MoTaAlC (P63mc, #186) was studied in r2SCAN, where its density of states N(E) averaged over approximately EF ± 0.2 eV equals 0.392 states/eV per atom. Ti4NiCu (P4/mmm, #123) was studied in r2SCAN+rVV10, where its density of states N(E) averaged over approximately EF ± 0.2 eV equals 0.626 states/eV per atom. Within PET-OMat-S (machine-learned potential), ScGeSb (P4/nmm, #129) is found to have a stiffness matrix element C44 of 36.21 GPa, a Poisson's ratio (Voigt–Reuss–Hill average) of 0.236, a longitudinal wave speed cL in a polycrystal of 4.603 km/s, a transverse sound velocity vt of the polycrystalline aggregate of 2.705 km/s and an elastic-constant Debye temperature TD of 318.8 K. V2H (C222) was studied in SCAN, where its mean atomic volume equals 9.6 Å^3/atom. Experimentally, InTe (Fm-3m) has a volume of 29.22 Å³/atom (diffraction). indium monotelluride (InTe) (P-3m1, #164) was studied in r2SCAN+D3(BJ), where its mean atomic volume equals 35.9 Å^3/atom. ruthenium monosilicide (RuSi) (R-3m, #166) was studied in HSE06, where its density of states N(E) averaged over approximately EF ± 0.4 eV equals 0.109 states/eV per atom. In3Ga2As5 (R3m) was studied in SevenNet-l3i5 (machine-learned potential), where its lowest zone-center optical phonon frequency (negative if imaginary) equals 33.72 1/cm. Within GAM, InGa3AsBi3 (Amm2, #38) (+1% equibiaxial strain in (001)) is found to have a mean atomic volume of 35.6 Å^3/atom. BaAl2 (Fd-3m, #227) was studied in r2SCAN, where its density of states N(E) averaged over approximately EF ± 0.2 eV equals 0.518 states/eV per atom, its isotropically averaged Drude plasma energy equals 4.902 eV and its directionally averaged resistivity–mean free path product equals 14.95 10⁻¹⁶ Ω m². Within HSE06, YCu3P (I4mm, #107) (remark: without LO-TO splitting) is found to have a maximum zone-center phonon frequency (no LO-TO splitting) of 332 1/cm. Within rev-vdW-DF2, ordered SnS1.5Te0.5 (Pm, #6) is found to have a mean atomic volume of 26.4 Å^3/atom. CdSiN2 (I-42d) (at 15 GPa) was studied in LDA (remark: without LO-TO splitting), where its maximum zone-center phonon frequency (no LO-TO splitting) equals 984 1/cm. Within SCAN+rVV10, Ta3TiSi8 (C222, #21) is found to have a mean atomic volume of 14.2 Å^3/atom. Mg3CdHg2Se6 (C2/m) was studied in PBEsol, where its density equals 5.260 g/cm3, its average nearest-neighbor distance ⟨dNN⟩ equals 2.506 Å, its a-axis lattice constant equals 7.219 Å, its length of lattice vector b equals 12.44 Å, its lattice parameter c equals 7.801 Å and its lattice parameter β (conventional cell) equals 107.1 degrees. Within PET-MAD-S 1.6 (machine-learned potential), Rb2KPdF6 (I4/m, #87) is found to have a formation enthalpy of -2.46 eV per atom. Within MN12-SX, thallium(I) orthovanadate (Tl3VO4) (Imm2, #44) (uniaxial strain ε = +0.75% along [100]) is found to have a calculated energy gap of 3.39 eV. Within PBEsol, M'-type yttrium tantalate (-2% equibiaxial strain in (100)) is found to have a static εr of 16.1. CaLaNi2Si4 (Amm2, #38) (at 4 gigapascals) was studied in r2SCAN, where its a-axis lattice constant equals 3.968 Å, its length of lattice vector b equals 4.095 Å, its lattice parameter c equals 16.53 Å, its density equals 5.054 g/cm3, its average nearest-neighbor distance ⟨dNN⟩ equals 2.487 Å and its minimum first-shell distance around Si equals 2.257 Å. Ga5NP4 (I-4, #82) was studied in r2SCAN, where its harmonic mean of the directional hole effective masses equals 0.286 m_0. Within r2SCAN, Ti2AlC (R-3m, #166) is found to have a lowest zone-center optical phonon frequency (negative if imaginary) of 181.6 1/cm. ordered Cs0.5K0.5HI2 (I422, #97) (at 0.5 gigapascals) was studied in MGGAC, where its calculated minimum vertical band gap equals 4.647 eV. When unstrained AlN (wurtzite, P63mc) is measured, the band gap is 6.09 eV (single crystal, 10 K, spectroscopic ellipsometry and photoluminescence). Within HSE06, aluminum nitride (AlN) (uniaxial ε_[0001] = +2%, ε⊥ = 0) is found to have a calculated energy gap of 5.52 eV. Within r2SCAN, ordered Sc0.25In0.25Ga0.5N (P3m1, #156) (at 1.5 gigapascals) (remark: without LO-TO splitting) is found to have a maximum zone-center phonon frequency (no LO-TO splitting) of 702 1/cm. Sc2AlP (Cmcm, #63) was studied in PBEsol, where its mean atomic volume equals 19.3 Å^3/atom. TiNiSi4 (P4/mmm, #123) was studied in r2SCAN+rVV10, where its (ρλ)_c equals 14.04 10⁻¹⁶ Ω m². zirconium germanate (ZrGeO4) (I41/amd, #141) was studied in optB88-vdW, where its conduction-band effective mass equals 0.55 m_0. W3TiC4 (P-6m2) was studied in r2SCAN, where its calculated energy gap equals 0.00 eV. Within PBEsol, Na2Pd3O4 (Immm, #71) (uniaxial strain ε = +2% along [001]) is found to have a lowest zone-center optical phonon frequency (negative if imaginary) of 73.47 1/cm. Within r2SCAN, Fe6ZnGe (P4/mmm, #123) (+1.6% equibiaxial strain in (001)) is found to have a strain component in the direction normal to (001) of -2.531 %. Within HSEsol, InAu2Bi (Pm, #6) (remark: doubtful: it relaxed to a cell whose proportions differ from the given one's by over 8%) is found to have a density of states N(E) averaged over approximately EF ± 0.2 eV of 0.348 states/eV per atom and a mean magnitude of the group velocity on the Fermi surface of 9.957 10⁵ m/s. Within PBEsol, RbLi2CuS2 (I4/mmm, #139) is found to have an orientationally averaged electronic relative permittivity εr,∞ of 4.191, a direction-averaged n(0) of 2.047 and a refractive index difference ne − no of 0.235. Within vdW-DF-cx, Ta2PtAl3 (P3m1, #156) is found to have a calculated energy gap of 0.00 eV.